Calculated properties

GaIn5P4Sb2 (space group Pm, No. 6), point defect Pb_In (site 1 of 5), substitution level 1/10 / r²SCAN / ΔE_sub: 1.4 eV
HfZrO4 (space group I41md), Ta substituting for Hf, 1 in 4 / optB88-vdW / calculated maximum bandgap in the neighbourhood of the Fermi energy: 3.919 eV / calculated gap between the highest occupied and lowest unoccupied levels: 0.000 eV
Y3Ir2NiAl3 (space group P-62m) / MACE-MPA-0 (machine-learned potential) / formation enthalpy: -0.8 eV per atom
NbCrCa2O6 (space group P21/c, No. 14) / GGA-PBEsol (remark: not the ground state) / lowest zone-center optical phonon frequency (negative if imaginary): 113.2 cm^-1
ScLi2SbS4 (space group P2/m, No. 10) / MACE-MPA-0+D3(BJ) (machine-learned potential) / bulk modulus K: 59 GPa
Fe4YSi2(100) (space group P42/mnm, No. 136), 3.5-Å-thick slab / MS-B86bl / net spin moment: 1.1 Bohr magnetons per atom
InSbTe2 (space group R-3m, No. 166) / SevenNet-l3i5 (machine-learned potential) / bulk modulus K: 28 GPa
BiTaTi2(110) (space group P4/mmm, No. 123), 7.4-Å-thick slab / GGA-PBEsol / calculated Eg: 0.0 eV
Te4O9 (space group R-3, No. 148), point defect As_Te (6-fold site), substitution level 1/8 / r²SCAN (remark: doubtful) / total magnetization of the cell: 1 μB
NiFeTe (space group P-3m1, No. 164) / rVV10 / bulk modulus K: 55 GPa
ZnGeWO6 (space group P-31c, No. 163) / GGA-PBEsol / formation enthalpy: -1.8 eV per atom
HgCd2MgTe4, thin film exposing the (11-20) face, ~9 Å thick / LDA / valence band maximum below the vacuum level: 5.5 eV
VTiN2 (space group P4/mmm, No. 123) / r²SCAN / density ρ: 5.791 g cm⁻³ / mean nearest-neighbour distance: 2.085 Å / mean nearest-neighbour (NN) distance of titanium for a coordination number of 6: 2.087 Å / mean nearest-neighbour (NN) distance of vanadium for a coordination number of 6: 2.087 Å
Al4Cu(11-20) (space group R-3m, No. 166), 11.2-Å-thick slab / HSE06 / density of states within about 0.2 eV of the Fermi energy: 0.333 states/eV per atom
Ag2LiSbSe4 (space group I-4, No. 82), point defect Cd_Ag (site 2 of 2), substitution level 1/8 / MS0 (remark: doubtful) / total magnetization of the cell: 0.337 μB / largest on-site spin moment: 0.021 μB
CuBa (space group R-3m, No. 166), point defect Sr_Ba, substitution level 1/14 / HSE06 / ΔE_sub: 0.0 eV
Ge13SiC2 (space group P1, No. 1) / GFN1-xTB (tight binding) / calculated gap between the highest occupied and lowest unoccupied levels: 0.000 eV
GeS (space group P3m1) / EV93 / calculated lowest direct bandgap: 1.590 eV [experiment: GeS (Pnma): smallest direct gap = 1.59 eV (single crystal, 295 K, photoreflectance)]
BiMgSrI (space group R-3m, No. 166) / HSE06+D3 / calculated Eg: 1.9 eV
Sn3S4Se2 (space group C2/m, No. 12) / LDA / average electron effective mass: 0.28 m_e
Al3Ga4As7 (space group Imm2, No. 44), point defect Al_Ga[0] (site 1 of 4), simulation box of 28 atoms / GGA-PBEsol / average displacement of first-nearest-neighbor atoms away from the defect site: 0.001 Å / largest host-atom relaxation distance: 0.004 Å
SbSeCl (space group P21/m, No. 11), point defect V_Se[0], simulation box of 24 atoms / TASK / calculated maximum bandgap in the neighbourhood of the Fermi energy: 2.018 eV / calculated gap between the highest occupied and lowest unoccupied levels: 2.018 eV
Ni4PtCo (space group Cmmm, No. 65) / SevenNet-0 (machine-learned potential) / Voigt–Reuss–Hill shear modulus: 66.83 GPa / E_Hill: 184.7 GPa / polycrystalline Poisson's ratio ν (Hill average): 0.382 / vL (polycrystal): 5.503 km s⁻¹ / isotropic aggregate VS: 2.407 km s⁻¹ / elastic-constant Debye temperature TD: 356.2 K
Yb4Rh7As6 (space group Im-3m), neutral Yb vacancy, 34-atom cell / r²SCAN (remark: 4f moments left out) / density of states within about 0.4 eV of the Fermi energy: 0.406 states/eV per atom / largest on-site spin moment: 0.000 μB